First-principles data

According to r2SCAN, at 300 K with vibrations, NbZr₃C₄ (R3̄m) has a vibrationally corrected r²SCAN volume at room temperature of 12.68 Å3/atom.
According to r²SCAN, ZnKAs (P6₃/mmc) has a formation enthalpy of -0.61 eV per atom.
At the r²SCAN level, theta-tantalum nitride (P6̄m2) shows a cell volume per atom of 10.8 Å3/atom. As measured, it has a volume of 10.78 Å³/atom (diffraction).
At the HSE06 level, Mg₄Se₃S (R3m) shows a theoretical band gap Eg of 3.65 eV.